formula, space group, system, method, mean atomic volume [A^3/atom], observed
chromium(IV) oxide, I-42d, -, r²SCAN+U, 16.8, CrO2 (P42/mnm): volume = 9.50 Å³/atom (diffraction)
Fe1 Ge1 Si1, P4/nmm, -, r2SCAN meta-GGA, 13.4, -
In1 N2 Ti1 W1, P4/nmm, -, r2SCAN meta-GGA, 13.0, -
Co9 Lu5 Mn1 Si2 Zr1, P3m1, -, r2SCAN meta-GGA, 14.6, -
CaSeO4, Cmcm, -, r2SCAN meta-GGA, 15.2, -
Fe5 Ni4 Si4 Sr1, I4/mcm, -, r2SCAN meta-GGA, 13.1, -
O6 Ti2 W1, Pbcn, -, r²SCAN+U, 10.7, -
CaRu2As2, I4/mmm, -, r2SCAN meta-GGA, 18.1, -
Cu1 F6 Sc1 Sr1, P1, -, r2SCAN meta-GGA, 13.6, -
Al1 Mn6 Nb2 Ti3, P-3m1, -, DFT (PBEsol), 13.2, -
Cr1 Sb1 Ti5 V1, Pmm2, -, r2SCAN meta-GGA, 16.8, -
beryllium difluoride, Pbcm, -, rev-vdW-DF2, 10.7, BeF2 (P6222): volume = 12.43 Å³/atom (diffraction)
Al1 In1 O4 Sr1, Cmcm, -, r2SCAN meta-GGA, 13.3, -
Hg2 Li4 O3, C2/m, -, r2SCAN meta-GGA, 13.3, -
Pm1 Sn3 U1, Immm, -, r2SCAN meta-GGA, 27.7, -
La2SbO5, P21/c, no spin, r²SCAN+rVV10, 15.5, -
Ag1 Au2 P5 Ti1, Pmmm, -, r²SCAN+rVV10, 18.5, -
Co4 Pt3 Rh1, Pmm2, -, r2SCAN meta-GGA, 13.1, -
Cu2 P2 Pt1, Pca21, -, r²SCAN+rVV10, 13.9, -
Ba2 Cu5 O10, P2/m, -, r2SCAN meta-GGA, 15.6, -
γ′-Fe3NiN, -, -, r2SCAN meta-GGA, 10.7, -
Cu1 S3 Se1, P21, -, r²SCAN+rVV10, 21.0, -
Co1 Ir1 Ti4, I41/amd, -, r2SCAN meta-GGA, 15.0, -
ScMo2N3, P3m1, -, r2SCAN meta-GGA, 10.4, -